Calculated properties

Formula & Symmetry & Case & Theory & Remark & Result & measured \\
\hline
Cu$_6$SnMoS$_8$ & Pm, #6 & - & PET-MAD-S 1.6 (machine-learned potential) & - & lowest q = 0 optical phonon frequency ν$_{opt}$ (minus sign if imaginary) 55.82 1/cm & - \\
Cr4Al13Si4 & F-43m & - & PBE & - & formation enthalpy -0.18 eV/atom & - \\
TiPtTe4 & P2/m & - & SCAN & - & N(E) within ~0.2 eV of E$_F$ 0.493 states/eV per atom & - \\
CuZnS2 & P3m1 & - & r²SCAN & - & N(E) within ~0.2 eV of E$_F$ 0.465 states/eV per atom; average v$_F$ 3.958 10⁵ m/s & - \\
Ag$_3$Cu$_3$Sn$_2$ & Pm, #6 & - & LDA (VWN) & - & calculated band gap E$_g$ 0.00 eV & - \\
LiCuO$_2$ & C2/m, #12 & - & r2SCAN+rVV10 & - & V/N 9.1 Å³/atom & - \\
Sn$_4$O$_7$Te & Pmm2, #25 & - & PBE & doubtful: it includes the strain energy of another functional's geometry & formation enthalpy -1.28 eV/atom & - \\
MoSTe & - & 2D sheet, under an in-plane biaxial strain of +2% & PBEsol & doubtful & ionization potential 4.44 eV & - \\
YSc$_2$AlN$_4$ & Cm, #8 & +0.75% (100) biaxial strain & r²SCAN & - & m$_e$* 0.31 m_0 & - \\
Ca$_2$ZrTaO$_6$ & P4/mmm, #123 & - & PBEsol & - & lowest q = 0 optical phonon frequency ν$_{opt}$ (minus sign if imaginary) -141.7 1/cm & - \\
PbSnSSe & Pmm2, #25 & +3% shear deformation between [010] and [100] & PBEsol & - & average distance from each atom to its closest neighbor 2.860 Å; minimum distance from S to its nearest neighbors 2.754 Å; distance from S to its farthest first-shell neighbor 3.253 Å & - \\
ZrWO5 & I4mm & - & PBE & - & calculated E$_g$^dir 1.391 eV & - \\
ZrSiC$_2$ & R3m, #160 & +0.8% uniaxial strain parallel to [0001] & PBEsol & - & length of lattice vector a 3.280 Å; c-axis length 17.02 Å; density 4.503 g/cm³; average distance from each atom to its closest neighbor 1.976 Å; minimum distance from Zr to its nearest neighbors 2.114 Å; distance from Zr to its farthest first-shell neighbor 2.257 Å & - \\
TiVO$_4$ & Cmmm, #65 & (100)-plane biaxial strain: +2.4%, cell clamped out of plane & PBEsol & - & N(E) within ~0.2 eV of E$_F$ 0.522 states/eV per atom; spin polarization P close to the Fermi level 99.42 %; largest local magnetic moment (spin contribution) 0.937 μB; strain energy per atom 20.53 meV per atom; mean biaxial stress (tension positive) 13.26 GPa & - \\
L12 ZrAl$_3$ & Pm-3m, #221 & - & PBE & - & second-order elastic constant C$_{44}$ 73.16 GPa; VRH Poisson's ratio 0.237; longitudinal sound velocity v$_l$ (polycrystalline) 6.791 km/s; v$_t$ (polycrystal) 3.989 km/s; Θ$_D$ (elastic) 509.3 K & ZrAl3 (I4/mmm): Poisson's ratio = 0.19 (single crystal), Debye temperature = 577 K (single crystal, 295 K, from elastic constants, ultrasonic velocities) \\
InAl$_3$O$_6$ & Cm, #8 & - & MACE-MPA-0 (machine-learned potential) & - & lowest q = 0 optical phonon frequency ν$_{opt}$ (minus sign if imaginary) 84.72 1/cm & - \\
W$_3$MoS$_8$ & Imm2, #44 & - & r²SCAN & - & m$_h$* (harmonic average over directions) 0.629 m_0 & - \\
4H-SiC & - & - & MACE-MPA-0+D3(BJ) (machine-learned potential) & - & relative energy E$_{rel}$ (reference: R3m structure) 2.21 meV per atom & - \\
K$_2$GeF$_6$ & P-3m1, #164 & - & r²SCAN & - & V/N 13.9 Å³/atom & volume = 14.13 Å³/atom (diffraction) \\
ScAlO$_3$ & R3c, #161 & +0.8% (0001) biaxial strain & rigid-ion Morse (force field) & - & V/N 10.1 Å³/atom & unstrained ScAlO3 (Pnma): volume = 9.30 Å³/atom (283 K, diffraction) \\
Ga$_2$NP & Cm, #8 & ε = +2% along [100], all other strain components zero & PET-OMat-S (machine-learned potential) & - & strain energy per atom 3.738 meV per atom; applied uniaxial stress (σ > 0 for tension) 3.704 GPa & - \\
ZrTa$_2$WC$_4$ & Cmmm, #65 & +1% (010) biaxial strain & PBE & - & length of lattice vector a 6.424 Å; lattice parameter b 8.962 Å; c-axis length 3.213 Å; density 12.30 g/cm³; average distance from each atom to its closest neighbor 2.226 Å; minimum distance from C to its nearest neighbors 2.197 Å & - \\
Au$_3$Ag$_5$Sn$_8$ & Pm, #6 & - & PBE & - & N(E) within ~0.4 eV of E$_F$ 0.342 states/eV per atom & - \\
MnFePtNi & Pmmm, #47 & +6.75% shear deformation between [100] and [010] & LDA & - & total magnetic moment per atom 0.00 μB per atom & - \\
BiTe & Fm-3m, #225 & +0.5% (110) biaxial strain & PBE & without LO-TO splitting & maximum zone-center phonon frequency (no LO-TO splitting) 90 1/cm & BiTe (P-3m1): highest zone-centre phonon = 128 cm⁻¹ (film, Raman at room temperature) \\
zinc-blende TaN & F-43m & - & r2SCAN+rVV10 & - & formation enthalpy -0.89 eV/atom & TaN (hexagonal): formation enthalpy = -252.5 kJ/mol, or -1.308 eV/atom \\
NbO & Pm-3m, #221 & -2% (001) biaxial strain & PBE & - & N(E) within ~0.2 eV of E$_F$ 0.396 states/eV per atom; strain energy per atom 20.76 meV per atom; mean biaxial stress (tension positive) -13.25 GPa & - \\
cubic CsPbF$_3$ & - & +1% (001) biaxial strain & WC & - & lowest q = 0 optical phonon frequency ν$_{opt}$ (minus sign if imaginary) -47.77 1/cm & - \\
Fe$_2$RhCo & Cmmm, #65 & - & PBEsol & - & distance from Rh to its farthest first-shell neighbor 2.876 Å & - \\
MnPtPd2Ni4 & P4mm & - & PET-OMat-S (machine-learned potential) & - & bulk modulus B$_0$ 165 GPa & - \\
SiGe$_5$P$_8$ & Pm, #6 & P = 3 GPa & PET-OMat-S (machine-learned potential) & - & V/N 21.9 Å³/atom & - \\
Zn$_2$SeTe & R3m, #160 & - & PBE & - & second-order elastic constant C$_{33}$ 93.93 GPa; second-order elastic constant C$_{44}$ 20.22 GPa; VRH Poisson's ratio 0.307; longitudinal sound velocity v$_l$ (polycrystalline) 3.856 km/s; v$_t$ (polycrystal) 2.036 km/s; Θ$_D$ (elastic) 226.3 K & - \\